{"compound": "BaTiF₆ (barium titanium fluoride)", "space_group": "Fm3̄m", "method": "DFT-LDA", "remark": "without LO-TO splitting", "top optical phonon [cm⁻¹]": 648}
{"compound": "Pb₃ZnSn₂Te₆ (lead zinc tin telluride)", "space_group": "Amm2", "method": "DFT (PBEsol)", "remark": "without LO-TO splitting", "top optical phonon [cm⁻¹]": 144}
{"compound": "K₄SiCN₄", "space_group": "C2/m", "method": "r2SCAN meta-GGA", "remark": "without LO-TO splitting", "top optical phonon [cm⁻¹]": 1965}
{"compound": "alpha-KrF₂", "space_group": "I4/mmm", "system": "external pressure of 8 GPa", "method": "rVV10", "remark": "without LO-TO splitting", "top optical phonon [cm⁻¹]": 481}
{"compound": "MgCu₂SiS₃Se", "space_group": "Cm", "method": "SevenNet-0 (machine-learned potential)", "remark": "without LO-TO splitting", "top optical phonon [cm⁻¹]": 444}
{"compound": "In₃AsS₂Se₄", "space_group": "Cm", "method": "rVV10", "remark": "without LO-TO splitting", "top optical phonon [cm⁻¹]": 242}
{"compound": "GaSeCl", "space_group": "P2₁/m", "system": "in the unit cell of GaSCl", "method": "PET-OMat-S+D3(BJ) (machine-learned potential)", "remark": "without LO-TO splitting", "top optical phonon [cm⁻¹]": 413}
{"compound": "trirutile ZnTa₂O₆", "method": "MACE-MPA-0 (machine-learned potential)", "remark": "without LO-TO splitting", "top optical phonon [cm⁻¹]": 854}
{"compound": "Cu₅Ge (copper germanide)", "space_group": "R32", "system": "(0001) in-plane biaxial strain of +1.6%", "method": "DFT (PBEsol)", "remark": "without LO-TO splitting", "top optical phonon [cm⁻¹]": 249}
{"compound": "intermetallic Ca₂PdIn", "space_group": "P4/mmm", "method": "rev-vdW-DF2", "remark": "without LO-TO splitting", "top optical phonon [cm⁻¹]": 208}
{"compound": "Sn2GeSi5", "space_group": "P3m1", "method": "DFT (PBEsol)", "remark": "without LO-TO splitting", "top optical phonon [cm⁻¹]": 450}
{"compound": "intermetallic SrMg₂PtCd", "space_group": "I4mm", "method": "PET-OMat-S (machine-learned potential)", "remark": "without LO-TO splitting", "top optical phonon [cm⁻¹]": 253}
{"compound": "intermetallic WCr₂", "space_group": "Fd3̄m", "method": "SevenNet-l3i5 (machine-learned potential)", "remark": "without LO-TO splitting", "top optical phonon [cm⁻¹]": 275}
{"compound": "KNaLiAs (potassium sodium lithium arsenide)", "space_group": "R3m", "method": "MACE-MPA-0 (machine-learned potential)", "remark": "without LO-TO splitting", "top optical phonon [cm⁻¹]": 293}
{"compound": "Ba₃In₄O₉ (barium indium oxide)", "space_group": "R3̄", "method": "DFT (PBEsol)", "remark": "without LO-TO splitting", "top optical phonon [cm⁻¹]": 667}
{"compound": "V₂AlC MAX phase", "method": "HISS", "remark": "without LO-TO splitting", "top optical phonon [cm⁻¹]": 715}
{"compound": "intermetallic PtCo₂Pd", "space_group": "P4mm", "system": "in the unit cell of FeCo₂Pd", "method": "PET-OMat-S (machine-learned potential)", "remark": "without LO-TO splitting", "top optical phonon [cm⁻¹]": 293}
{"compound": "RbAlSi (rubidium aluminum silicide)", "space_group": "P6̄m2", "method": "DFT (PBEsol)", "remark": "without LO-TO splitting", "top optical phonon [cm⁻¹]": 435}
{"compound": "Hf₂TiNbGe₂ (hafnium titanium niobium germanide)", "space_group": "P4̄m2", "method": "DFT (PBEsol)", "remark": "without LO-TO splitting", "top optical phonon [cm⁻¹]": 331}
{"compound": "CdZn2Te3", "space_group": "P3m1", "method": "DFT-LDA", "remark": "without LO-TO splitting", "top optical phonon [cm⁻¹]": 196}
{"compound": "intermetallic Cu₂PtNiAl₂", "space_group": "P4mm", "method": "PET-OMat-S (machine-learned potential)", "remark": "without LO-TO splitting", "top optical phonon [cm⁻¹]": 308}
{"compound": "MgS", "space_group": "P3m1", "method": "r2SCAN meta-GGA", "remark": "without LO-TO splitting", "top optical phonon [cm⁻¹]": 416, "measured": "MgS (Fm-3m): highest zone-centre phonon 240 cm⁻¹ (infrared spectroscopy)"}
{"compound": "W₄S₃Se₅", "space_group": "P3m1", "system": "(0001)-plane biaxial strain: +2.4%, cell clamped out of plane", "method": "r2SCAN+D3(BJ)", "remark": "without LO-TO splitting", "top optical phonon [cm⁻¹]": 411}
{"compound": "GeH₃Cl", "space_group": "Cmc2₁", "system": "external pressure of 4.5 GPa", "method": "rev-vdW-DF2", "remark": "without LO-TO splitting", "top optical phonon [cm⁻¹]": 2179}